Simulation summary

r2SCAN gives Al2V4O13 in C2/m a volume per atom of 11.2 A^3/atom.

r2SCAN predicts that tetragonal Ni12Cu2Al13Ge2 in P4/m has a volume per atom of 12.2 A^3/atom.

r2SCAN predicts that hexagonal actinium phosphide (AcP) in P63/mmc has a volume per atom of 31.6 A^3/atom.

r2SCAN predicts that monoclinic LuV31C31H in C2/m has a volume per atom of 9.1 A^3/atom.

r2SCAN predicts that monoclinic hafnium titanate (HfTiO4) in P2/c has a volume per atom of 10.5 A^3/atom.

r2SCAN predicts that tetragonal Ba4Pm2Cu5TaO14 in P4/mbm has a volume per atom of 14.1 A^3/atom.

r2SCAN predicts that trigonal OsC3O3Cl2 in P31 has a volume per atom of 23.7 A^3/atom.

r2SCAN+rVV10 gives tetragonal La3Bi5O8I4Cl4 in P4mm a volume per atom of 21.9 A^3/atom.

r2SCAN predicts that SiSe2 in P21/c has a volume per atom of 30.4 A^3/atom. Experimentally, SiSe2 (Ibam) has a volume of 28.25 Å³/atom (diffraction).

r2SCAN+rVV10 gives tetragonal Sr2AlO3F in P4/nmm a volume per atom of 12.9 A^3/atom.

r2SCAN+U gives O3-type sodium cobalt oxide a volume per atom of 9.3 A^3/atom.

HSE06 predicts that orthorhombic ZnGa(PO4)F2 in Pna21 has a volume per atom of 10.5 A^3/atom.

r2SCAN gives tetragonal BeSnAs2 in P-4m2 a volume per atom of 22.4 A^3/atom.

PBEsol gives rhombohedral Ce6BeO12 in R-3 a volume per atom of 13.8 A^3/atom.

r2SCAN+rVV10 predicts that orthorhombic Be2SnGeAs4 in P2221 has a volume per atom of 20.8 A^3/atom.

r2SCAN gives cubic Ta3Ru8Al3Sn2 in Pm-3m a volume per atom of 14.9 A^3/atom.